PBE predicts that a 2D form of Bi2ScSbSe2Te4 (+1.5% biaxial strain in its plane) has a calculated band gap of 0.9 eV.
rev-vdW-DF2 predicts that TiMo2WTe8 (Pmm2, #25) (+1.5% biaxial strain in the (010) plane) has a calculated band gap of 0.0 eV.
r2SCAN gives h-TiAl2 (+0.75% biaxial strain in the (001) plane) a calculated band gap of 0.0 eV.
PBEsol predicts that YNbO4 (yttrium niobate) (P-4m2, #115) (at 12 GPa) has a calculated band gap of 1.6 eV. When YNbO4 (C2/c) at ambient pressure is measured, the band gap is 4.1 eV (powder, absorption edge and luminescence excitation).
GFN1-xTB (tight binding) predicts that GeSi2 (Cm, #8) has a calculated band gap of 0.3 eV.
PBE gives SnSiC2 (Pmm2, #25) a calculated band gap of 0.0 eV.
WC gives TiO2 (P42/nmc) a calculated band gap of 2.4 eV. In experiments on TiO2 (phase not stated), the band gap is 3.1 eV (approximate).
PBE+D3(BJ) predicts that HfTiBr8 (P2, #3) has a calculated band gap of 1.7 eV.
HSE06 predicts that HfZr2O6 (P-3m1, #164) has a calculated band gap of 5.1 eV.
HSE06@PBE gives a sheet of GaTe a calculated band gap of 2.1 eV.
PBEsol gives GaPO4 (I-4) a calculated band gap of 4.8 eV. In experiments on GaPO4 (P3121), the band gap is 7.1 eV.
HSE06 predicts that Cs2CdPbBr6 (Fm-3m) (+2% biaxial strain in the (001) plane) has a calculated band gap of 2.6 eV.